Compound; Space group; System; Theory; Remark; Result; lab value
CrNbO₄; No. 119; -; r2SCAN meta-GGA; -; largest spin moment on one atom 2.859 μB; -
Ge₈S₂Se₃Te₃; No. 6; -; rVV10; -; "lattice constant a 8.984 Å; lattice constant b 4.040 Å; lattice constant c 11.66 Å; β of the conventional cell 90.54 °"; -
Al₂CS; No. 156; Sn_{Al} defect (4-fold site), 1/18 substitution; DFT (PBEsol); -; "lattice constant a 3.445 Å; lattice constant c 6.087 Å; mean distance from the doped site to its nearest neighbour 2.135 Å; change in volume per atom 1.505 %"; -
galena (PbS); Fm-3m; -; revTPSS; doubtful: it includes the strain energy of another functional's geometry; energy of formation -0.56 eV/atom; formation enthalpy = -100.4 kJ/mol, or -0.5203 eV/atom (298 K)
Al₃P₂As (010); No. 44; 5.9 Å thick film; DFT (PBEsol); -; ionization energy 5.36 eV; -
Mo₄S₇Se; No. 156; In_{Mo} defect (site 3 of 4), 1/16 substitution; PBE+D3(BJ); -; "computed widest gap near the Fermi level 0.399 eV; computed gap between filled and empty levels 0.000 eV"; -
Bi₃SbTe₆; -; Sn_{Bi} defect (site 2 of 3) in a sheet, 1/6 substitution; optB86b-vdW; doubtful: it includes the strain energy of another functional's geometry; substitution energy 0.27 eV; -
pretulite (ScPO₄); -; (110) surface, 7.0 Å thick film; r2SCAN+rVV10; doubtful: it includes the strain energy of another functional's geometry; surface energy 1.24 J/m2; -
InGaBi₂ (112̄0); No. 166; 6.4 Å thick film; DFT (PBE); -; surface energy 0.32 J/m2; -
GaAlO3; R-3; (0001) surface, 8.9 Å film; DFT-LDA; -; electron affinity 3.46 eV; -
α-Cr; -; Ti_{Cr} defect, 1/32 substitution; DFT (PBE); doubtful; density of states within about 0.4 eV of the Fermi level 0.728 states/eV per atom; -
hexagonal Y₂O₂S; No. 164; -; DFT (PBEsol); -; volume 15.9 Å³/atom; -
Ti2CoCu; P21/m; -; DFT (PBEsol); -; density of states within about 0.2 eV of the Fermi level 1.002 states/eV per atom; -
Ni₃In₂Bi₂ (010); No. 12; 10.4 Å thick film; DFT (PBE); -; work function 4.20 eV; -
orthorhombic BiF₃ (001); -; 7.6 Å thick film; DFT (PBE); -; surface energy 0.36 J/m2; -
K6MnO4; P63mc; In substituting for Mn, 1 in 4; r2SCAN+rVV10; doubtful: it includes the strain energy of another functional's geometry; substitution energy 1.04 eV; -
PbBi₂SnO₆; No. 146; -; DFT-LDA; -; "computed widest gap near the Fermi level 2.041 eV; computed gap between filled and empty levels 2.041 eV"; -
Zn4SeO3; Amm2; -; SevenNet-l3i5 (machine-learned potential); -; volume 15.4 Å³/atom; -
β-H₂CdO₂; -; Tl_{Cd} defect, 1/9 substitution; PBE+D3(BJ); -; "computed widest gap near the Fermi level 0.903 eV; computed gap between filled and empty levels 0.000 eV"; H2CdO2 (P-3m1): band gap = 4.45 eV (nanostructure, 40 nm, optical absorption)
ZrGeO₄ (010); No. 65; 6.8 Å thick film; r2SCAN meta-GGA; -; electron affinity 5.38 eV; -
WO₂; -; P_{O} defect in a sheet, x_P = 12.5%; r2SCAN meta-GGA; -; "height between the outermost atoms 2.927 Å; mean distance from the doped site to its 3 nearest neighbours 2.412 Å; change in area per atom 4.442 %"; -
Ti₄S₄TeSe₃; -; P_{Se} defect in a sheet, 1/9 substitution; DFT-LDA; -; computed gap between filled and empty levels 0.000 eV; -
Li; No. 225; -; rSCAN; -; Poisson's ratio (Hill average) 0.313; Li (Im-3m): Poisson's ratio = 0.381 (acoustic pulse-echo)
In2TeSe; R3m; sheet, 2 layers; PBE+D3(BJ); -; mean electron mass 0.14 m_e; -